Computed values

Task: estimate the DFT (PBE) result for BaGe4 (space group I4/mmm).
Answer: formation energy from the elements -0.25 eV atom⁻¹

Task: estimate the PET-OMat-S (machine-learned potential) result for CoNi3Si8 (space group Pmmm) (+0.75% biaxial strain in the (001) plane).
Answer: atomic volume 13.2 A^3/atom

Task: estimate the DFT-LDA result for tetragonal germania.
Answer: formation energy from the elements -2.04 eV atom⁻¹
In experiments on it, the formation enthalpy is -138.6 kcal/mol (tetragonal, 298 K).

Q: What does DFT (PBE) give for CdCuS2 (space group P3m1)?
A: The average DOS within approximately ±0.2 eV of the Fermi level is 0.538 states/eV per atom.

Task: estimate the DFT-LDA result for NbSSe (space group P-6m2) (P-6m2 order with 35% unlike pairs) (remark: doubtful: it includes the strain energy of another functional's geometry).
Answer: energy relative to the P3m1 ordering 0.291 meV atom⁻¹

Q: What does DFT-LDA give for antifluorite magnesium stannide?
A: The atomic volume is 24.6 A^3/atom.
In the lab, it shows a volume of 25.80 Å³/atom (diffraction).

Task: estimate the DFT (PBEsol) result for antiperovskite MgCo3C (space group Pm-3m).
Answer: average DOS within approximately ±0.2 eV of the Fermi level 0.694 states/eV per atom, degree of spin polarisation around EF -52.27 %, shear modulus (VRH average) 125.3 GPa, isotropic Young's modulus in the Voigt–Reuss–Hill (VRH) scheme 315.7 GPa, C11 443.4 GPa and C12 106.4 GPa

Task: estimate the DFT (PBEsol) result for Ir2Pb2O7 pyrochlore (-1% biaxial strain in the (111) plane).
Answer: E(ε) − E(0) 3.228 meV atom⁻¹ and average in-plane stress (tensile positive) -3.767 GPa

Task: estimate the MACE-MPA-0 (machine-learned potential) result for Ta2Nb2Mo2C3 (space group C2/m) (+3% biaxial strain in the (001) plane, other dimensions held).
Answer: E(ε) − E(0) 38.52 meV atom⁻¹ and average in-plane stress (tensile positive) 13.86 GPa

Task: estimate the DFT (PBE) result for In2NSb (space group P-4m2) (remark: doubtful).
Answer: average DOS within approximately ±0.2 eV of the Fermi level 0.389 states/eV per atom

Task: estimate the r2SCAN+rVV10 result for V2SiN2S2 (space group P-6m2) (-2.4% biaxial strain in the (0001) plane, other dimensions held).
Answer: E(ε) − E(0) 24.92 meV atom⁻¹ and average in-plane stress (tensile positive) -15.16 GPa

Q: What does DFT (r2SCAN) give for InSe (indium monoselenide) (space group Pnma) (remark: doubtful: it includes the strain energy of another functional's geometry)?
A: The formation energy from the elements is -0.51 eV atom⁻¹.
In experiments on InSe (R3m), the formation enthalpy is -118 kJ/mol (at 298 K).

Task: estimate the GFN1-xTB (tight binding) result for Ga3AlN4 (space group P-43m) (+0.8% biaxial strain in the (001) plane).
Answer: wavenumber of the lowest-lying optical phonon at the Brillouin zone centre (negative if imaginary) 119.9 cm⁻¹

Task: estimate the DFT (r2SCAN) result for In2GaAlSb4 (space group P-4m2).
Answer: atomic volume 32.1 A^3/atom

Q: What does RPBE give for Ti2SiGe (space group C2/m) (-2.4% biaxial strain in the (010) plane)?
A: The average DOS within approximately ±0.2 eV of the Fermi level is 0.486 states/eV per atom.

Task: estimate the PBE+D3(BJ) result for WS3 (tungsten trisulfide) (space group Pm-3m).
Answer: atomic volume 25.1 A^3/atom

Q: What does DFT-LDA give for TiNbN2 (space group C2/m)?
A: The length of lattice vector a is 15.65 Å, the b lattice parameter is 3.011 Å, the unit-cell parameter c is 5.249 Å, the calculated density is 7.203 g/cc, the average nearest-neighbor distance ⟨dNN⟩ is 2.115 Å and the angle β between the conventional lattice vectors a and c is 109.3 °.

Task: estimate the DFT (PBEsol) result for Pb2SSe (space group P2/m) (+1% biaxial strain in the (010) plane).
Answer: atomic volume 27.4 A^3/atom

Task: estimate the SCAN result for Ba2NbZrO6 (space group P4/mmm).
Answer: average DOS within approximately ±0.2 eV of the Fermi level 0.228 states/eV per atom

Task: estimate the SevenNet-l3i5 (machine-learned potential) result for SrAl2TiO6 (space group R32).
Answer: wavenumber of the lowest-lying optical phonon at the Brillouin zone centre (negative if imaginary) -316.5 cm⁻¹

Q: What does vdW-DF-cx give for In3GaAs2Sb2 (space group R3m)?
A: The wavenumber of the lowest-lying optical phonon at the Brillouin zone centre (negative if imaginary) is 28.75 cm⁻¹.

Q: What does optB88-vdW give for AgBSe2 (space group Cm) (at 5 GPa)?
A: The average DOS within approximately ±0.2 eV of the Fermi level is 0.355 states/eV per atom and the ⟨vF⟩ is 3.970 10⁵ m/s.

Q: What does vdW-DF-C09 give for alpha-titanium nitride bromide (space group Pmmn)?
A: The atomic volume is 17.6 A^3/atom.
When TiNBr (Pmmn) is measured, the volume is 18.26 Å³/atom (diffraction).

Task: estimate the PET-OMAD-S (machine-learned potential) result for Hf5Zr2N7 (space group C2/m) (at 9 GPa).
Answer: atomic volume 11.1 A^3/atom

Q: What does PET-OMat-S (machine-learned potential) give for Sr5Bi3 (space group P63/mcm)?
A: The atomic volume is 39.4 A^3/atom.

Task: estimate the DFT (PBE) result for B2 MgRh.
Answer: atomic volume 15.2 A^3/atom
As measured, it has a volume of 14.88 Å³/atom (diffraction).

Q: What does MACE-MPA-0 (machine-learned potential) give for Ge2SbScTe5 (space group P3m1) (remark: doubtful: it includes the strain energy of another functional's geometry)?
A: The formation energy from the elements is -0.42 eV atom⁻¹.

Task: estimate the r2SCAN+rVV10 result for Ru3C (space group Cmcm) (at 6 GPa).
Answer: atomic volume 11.3 A^3/atom

Q: What does DFT (PBEsol) give for TiMo5 (space group P4/mmm) (-1% uniaxial strain along [100]) (remark: doubtful: the k-mesh, or the interpolation on it, may be too coarse)?
A: The average DOS within approximately ±0.2 eV of the Fermi level is 0.543 states/eV per atom.

Q: What does DFT (PBE) give for SnSi2O6 (space group C2)?
A: The shear modulus (VRH average) is 24.39 GPa and the isotropic Young's modulus in the Voigt–Reuss–Hill (VRH) scheme is 57.23 GPa.

Q: What does DFT (PBE) give for Sc7InN8 (space group P2/m) (+3% biaxial strain in the (001) plane, other dimensions held)?
A: The average nearest-neighbor distance ⟨dNN⟩ is 2.293 Å, the shortest bond length from N to its first coordination sphere is 2.251 Å and the maximum distance from N to its first-shell neighbors is 2.398 Å.

Q: What does DFT (PBEsol) give for a sheet of CdF2?
A: The calculated E_gap is 3.80 eV.